DFT results

MgS (F-43m) | r²SCAN+rVV10 | cell volume per atom 22.5 Å^3/atom [measured: MgS (Fm-3m): volume 17.61 Å³/atom (diffraction)]
AgInTe2 (I-42d) | HSE06+D3 | cell volume per atom 32.3 Å^3/atom [measured: volume 33.02 Å³/atom (diffraction)]
vanadium aluminum carbide MAX phase (P6₃/mmc) | vdW-DF3-opt2 | longitudinal elastic wave velocity 8.52 km/s | S-wave velocity V_S 5.24 km/s | characteristic Debye temperature Θ 754 K [measured: longitudinal speed of sound 7.989 km/s (polycrystal, ultrasonic speeds of sound), transverse speed of sound 4.91 km/s (by ultrasonic pulse echo, on a polycrystal), Debye temperature 681 K (211 MAX phase, calorimetric)]
Pb₃Bi₂S₆ (Cmcm) | optB86b-vdW | C33 92.9 GPa | C44 5.0 GPa | C66 39.5 GPa
rocksalt nickel(II) oxide, structure optimized with r2SCAN+U | G₀W₀@r²SCAN+U with spin-orbit coupling | calculated bandgap energy 4.40 eV [measured: band gap 3.7 eV (rock salt)]
alpha′-NaV₂O₅ | r²SCAN+D3 | local spin moment on V 0.35 Bohr magnetons
USi3 (Pm-3m) | revPBE | cell volume per atom 16.5 Å^3/atom [measured: volume 16.36 Å³/atom (diffraction)]
hexagonal Laves phase zirconium dialuminide | revTPSS | formation energy from the elements -0.57 eV/atom [measured: formation enthalpy -168.9 kJ/mol (C14 Laves, MgZn2 type (hP12), 298 K, solution calorimetry in liquid Al)]
BaTm2CuO5 (Pnma) | HSE06+D3 (remark: in its own antiferromagnetic order; 4f moments left out) | magnetic moment 0.00 μ_B/atom
full-Heusler Ni₂MnSn | HSE06+D3 | cell parameter a 5.971 Å [measured: a = 6.059 Å (D0_3)]
hexagonal Laves phase GdRu₂ | revPBE | cell volume per atom 18.4 Å^3/atom
titanium trisulfide (P2₁/m) | OFR2 | formation energy from the elements -1.10 eV/atom
rock-salt CsF (Fm-3m) | HSEsol | calculated minimum direct band gap 7.39 eV
α-SnSe (Pnma), on the r2SCAN+rVV10 structure | GLLB-SC | calculated bandgap energy 1.20 eV [measured: band gap 0.88 eV (B29)]
HgCl (I4/mmm) | revPBE+D3 (remark: without LO-TO splitting) | highest optical phonon frequency at Γ 260 cm^-1 [measured: highest zone-centre phonon 279 cm⁻¹ (Raman and infrared spectroscopy)]
yttrium chloride (C2/m) | revPBE (remark: it relaxed far from the starting structure) | formation energy from the elements -2.30 eV/atom [measured: formation enthalpy -232.7 kcal/mol, or -2.523 eV/atom (CrCl3 type, 298 K)]